DFT results

Formula  Space group  System  experiment  Functional  Remark  Result
Ni6HfGe4  P-6m2  Fe substituting for Ni (11-fold site), 1 in 18  -  MACE-MPA-0 (machine-learned potential)  -  substitutional energy 0.44 eV
H6NC2OCl  P21/m  Si substituting for N, 1 in 4  -  HSE06+D3(BJ)  -  substitutional energy 3.57 eV
tetragonal WO3  P4/nmm, #129  -  WO3 (phase not stated): band gap 2.7 eV (indirect, approximate)  AK13  -  theoretical largest eigenvalue gap in the neighborhood of the Fermi level 1.097 eV; theoretical highest occupied to lowest unoccupied eigenvalue gap 1.097 eV
Pd2AuSe3  P-3m1, #164  Sb replacing Au (Sb_Au), 1 in 6  -  GGA-PBEsol  -  near-Fermi-level density of states (DOS, window half-width ≈ 0.4 eV) 0.289 states/eV per atom
Sr2SiO4  P21/m  (100) surface, 10.4 Å film  -  GGA-PBEsol  -  E_vac − E_CBM 2.10 eV
ScIn3S6 (010)  P21/m, #11  3.8 Å film  -  HISS  -  E_vac − E_CBM 4.49 eV
Fe5Pd7 (100)  C2/m, #12  6.6 Å film  -  r²SCAN  -  electron work function 4.41 eV
FeCoNi2  P-3m1  -  -  r²SCAN  -  a 2.488 angstrom; c-axis length 8.127 angstrom
PrSF  P4/nmm  (100) surface, 5.8 Å film  -  HSEsol  doubtful  E_vac − E_CBM 3.21 eV
Fe3Ir (100)  Pmmn, #59  6.0 Å film  -  GGA-PBEsol  doubtful  net magnetic moment μ 0.51 μ_B/atom
SrCa4Mg  -  (110) film, about 8 Å thick (on the ordered crystal's own axes), with Cd for the outermost Ca  -  rMS-RPBEl  -  electron work function 2.87 eV
Sr2MgZnBi4  I-4m2  (100) surface, 9.1 Å film  -  r²SCAN  -  average nearest-neighbor distance ⟨d_NN⟩ 3.017 angstrom; height difference between the highest and lowest nuclei in the film 7.757 angstrom; shortest interatomic distance 2.716 angstrom
Mn3WO6  R-3  neutral Mn-on-W antisite (site 1 of 2), 40-atom cell  -  Hartree-Fock  not the ground state  net μ_spin per cell 61 μ_B; maximum atom-resolved spin moment 4.526 μ_B
MgLa2Y (100)  I-4m2, #119  4.9 Å film  -  GGA-PBEsol  -  E_surf 0.85 J m⁻²
Nb2V3Al  P63/mmc  (10-10) surface, 4.2 Å film  -  GGA-PBEsol  -  E_surf 2.82 J m⁻²
Co6ZrSi4  P-6m2, #187  neutral Si vacancy (V_Si) (6-fold site), 33-atom cell, from the pure elements  -  LDA  doubtful: it includes the strain energy of another functional's geometry  formation enthalpy 4.48 eV
Ge6SSe3Te2  P1, #1  neutral Ge-on-Se antisite (Ge_Se) (site 1 of 3), 36-atom cell, from the pure elements  -  GGA-PBEsol  -  formation enthalpy 1.49 eV
VNbO4  Pmma, #51  -  -  HSE06  -  theoretical highest occupied to lowest unoccupied eigenvalue gap 1.290 eV; maximum atom-resolved spin moment 1.773 μ_B
Cu3AsS4  P-43m  -  -  HSE06  -  near-Fermi-level density of states (DOS, window half-width ≈ 0.4 eV) 0.148 states/eV per atom
WAlN2  P3m1, #156  neutral W-on-Al antisite (W_Al) (site 1 of 2), 32-atom cell, from the pure elements  -  r2SCAN+SOC  doubtful: it includes the strain energy of another functional's geometry  formation enthalpy 2.78 eV
TlBr2I  P63/mmc  S substituting for I, 1 in 8  -  r²SCAN  -  net μ_spin per cell 1 μ_B; maximum atom-resolved spin moment 0.567 μ_B
In2B2PAs3  Cm, #8  -  -  PET-OMat-S (machine-learned potential)  -  ΔH_f 0.17 eV/atom
InAl4P4As  R3m  neutral In-on-Al antisite (site 2 of 4), 40-atom cell, from the pure elements  -  r²SCAN  -  formation enthalpy 0.77 eV
Mg4La2PtAg  Amm2  -  -  SCAN+rVV10  -  near-Fermi-level density of states (DOS, window half-width ≈ 0.2 eV) 0.539 states/eV per atom
Cu2SnS3  Cmc21, #36  -  Cu2SnS3 (Cc): formation enthalpy -264 kJ/mol (from its formation enthalpy from sulphides)  AM05  doubtful: it includes the strain energy of another functional's geometry  ΔH_f -0.25 eV/atom
CaIn2Bi2  P63/mmc, #194  Ta replacing Ca (Ta_Ca), 1 in 6  -  GGA-PBEsol  -  a 4.572 angstrom; c-axis length 18.43 angstrom; average bond length at the dopant site (6 nearest neighbors) 2.945 angstrom; volume change per atom -0.730 %
TaSi2C3  Cm, #8  Sc replacing Ta (Sc_Ta) (site 2 of 2), 1 in 6  -  r²SCAN  -  near-Fermi-level density of states (DOS, window half-width ≈ 0.4 eV) 0.198 states/eV per atom
Ba2CaMnO6  Fm-3m, #225  Fe replacing Mn (Fe_Mn), 1 in 4  -  OFR2  -  near-Fermi-level density of states (DOS, window half-width ≈ 0.4 eV) 0.692 states/eV per atom; spin polarization P close to the Fermi level 33.08 %; net μ_spin per cell 6.932 μ_B; maximum atom-resolved spin moment 2.275 μ_B
CsBi2F7  -  slab cut parallel to the (100) plane, about 7 Å thick (on the ordered crystal's own axes)  -  HSEsol  -  theoretical lowest direct band-gap energy E_dir 4.971 eV
TaPt2 (001)  I4/mmm, #139  12.6 Å film  -  HSE06  doubtful: it includes the strain energy of another functional's geometry  E_surf 2.53 J m⁻²
Ti2PdCu2  P4/nmm, #129  neutral Ti-on-Pd antisite (Ti_Pd), 40-atom cell, from the pure elements  -  PET-OMat-S (machine-learned potential)  -  formation enthalpy 1.68 eV
Ca3SeC3 (11-20)  P-6m2, #187  10.1 Å film  -  MACE-MPA-0 (machine-learned potential)  -  E_surf 0.79 J m⁻²